compound	space group	case	theory	remark	result	expt.
Ti3W3Al2C4	P-3m1	-	PET-OMat-S (machine-learned potential)	without LO-TO splitting	top optical phonon 672 cm⁻¹	-
8H-silicon carbide	P63mc	+1.6% (10-10) biaxial strain	GFN1-xTB (tight binding)	-	hole mass (harmonic mean over directions) 0.981 m_e	unstrained SiC (4H, P63mc): hole mass = 1 m_e (300 K)
WSiC2	Cm	-	DFT-PBEsol	-	volume 11.5 Å³ per atom	-
WRe	Pm-3m	-	MACE-MPA-0 (machine-learned potential)	-	volume 15.4 Å³ per atom	-
GeSiO4	P21	-	DFT-PBE	-	volume 15.4 Å³ per atom	-
InB2N3	Cm	+1.5% shear strain between [100] and [010]	DFT-PBE	-	computed band gap 2.34 eV	-
zabuyelite (lithium carbonate)	-	-	GLLB-SC	-	computed band gap 8.60 eV	optical gap = 7.5 eV (roughly, between 7.1 and 7.6 eV by the onset's assumed shape, at 295 K, by reflection electron energy loss spectroscopy)
MoSSe	-	two-dimensional crystal, uniaxial strain of +1.6% in the sheet plane, transverse to the shortest primitive vector	GFN1-xTB (tight binding)	-	mean electron mass 0.56 electron masses	-
In3AlP4	Amm2	-	HSE06@PBE	-	computed band gap 1.63 eV	In3AlP4 (alloy, P63mc): band gap = 2.05 eV (nanostructure, 300 K, cathodoluminescence)
K3RbSeTe4	Imm2	-1.5% biaxial strain in the (001) plane	DFT-PBEsol	-	volume 40.0 Å³ per atom	-
chalcopyrite MgSnAs2	I-42d	-	WC	-	hole mass (harmonic mean over directions) 0.102 m_e; shear modulus (Hill average) 20.76 GPa; Young's modulus (Hill average) 54.80 GPa; elastic constant C11 68.68 GPa; elastic constant C12 40.61 GPa	-
CdCu2O3	I-4m2	-	MACE-MPA-0 (machine-learned potential)	doubtful: it relaxed to a cell whose proportions differ from the given one's by over 8%; without LO-TO splitting	top optical phonon 392 cm⁻¹	-